Calculated properties

formula & symmetry & functional & V/N [Å³/atom] & expt. \\
\hline
forsterite (Mg$_{2}$SiO$_{4}$) & No. 62 & r2SCAN+rVV10 & 10.2 & volume 10.37 Å³/atom (diffraction) \\
Mn$_{2}$VAl & No. 225 & DFT (r2SCAN) & 13.9 & - \\
MnF$_{6}$ & No. 2 & r2SCAN+U & 12.2 & - \\
Ge3Se4 & C2/m & r2SCAN+rVV10 & 22.6 & - \\